Calculations on the neutral S vacancy ($\mathrm{Vac_{S}}$) (site 2 of 5) in Hf$_2$TiV$_2$S$_{10}$ in P$\bar{3}$m1 (vs. pure elements, 45 atoms/cell) with r²SCAN+rVV10 yield a defect formation energy of 2.22 eV. Calculations on the FeCo$_2$Al$_3$ (101) surface in P4/mmm (film thickness 10.7 Å) with HSE06 yield a calculated band gap of 0.00 eV. With GGA-PBEsol, we obtain for the ScMnSi (100) surface in P4/nmm (film thickness 7.5 Å) a work function of 3.94 eV. Calculations on neutral Cu at an interstitial site ($\mathrm{Cu_{i}}$) in ordered In$_{0.125}$Ga$_{0.625}$Al$_{0.25}$N in P3m1 (supercell of 48 atoms) with GGA-PBEsol (remark: doubtful) yield a net spin moment of the cell of 0.124 μB and a largest spin moment on one atom of 0.010 μB. With MACE-MPA-0 (machine-learned potential), we obtain for WMo$_2$AlN$_4$ in P3m1 an energy of formation of -0.45 eV/atom. Calculations on Pb substituting for Bi in rhombohedral Bi in R-3m (1 in 32) with r²SCAN yield a lattice constant a of 4.509 Å, a lattice constant c of 12.57 Å, a mean distance from the doped site to its 6 nearest neighbours of 3.349 Å and a change in volume per atom of 0.252 %. Calculations on an isolated sheet of Mn$_2$GeI$_6$ in P$\bar{3}$1m (1 ML) with r²SCAN (remark: not the ground state) yield a net moment of 1.11 μB/atom. Calculations on a neutral O interstitial in Ta4NbMo3 in Pmmm (32-atom cell) with TM yield a density of states within about 0.4 eV of the Fermi level of 0.795 states/eV per atom. With HSE06+D3(BJ), we obtain for Cl substituting for Se (site 3 of 3) in Sb4Se3 in C2/m (1 in 18) a density of states within about 0.4 eV of the Fermi level of 0.171 states/eV per atom. Calculations on the Mg$_2$Sc$_2$Ag$_3$ (0001) surface in R$\bar{3}$m (film thickness 14.2 Å) with r²SCAN yield a mean distance to the nearest neighbour of 2.791 Å, a distance between the film's outermost nuclei of 12.80 Å and a shortest distance between two atoms of 2.698 Å. Calculations on In substituting for Cd (next to 3 S and 1 Te) in Mg3Cd3STe5 in P3m1 (1 in 12) with HSE06 (remark: doubtful) yield a calculated widest gap near the Fermi level of 0.406 eV, a net spin moment of the cell of 0.500 μB and a largest spin moment on one atom of 0.151 μB. Calculations on B incorporated on the Te sublattice ($\mathrm{B_{Te}}$) in beta-tellurium(VI) oxide (substituted fraction x = 1/8) with r²SCAN+D3(BJ)-ATM yield a calculated widest gap near the Fermi level of 0.873 eV and a calculated gap between filled and empty levels of 0.873 eV. Measurements on undoped TeO3 (R-3c) find an optical gap of 3.1 eV (at an unstated temperature, by diffuse reflectance).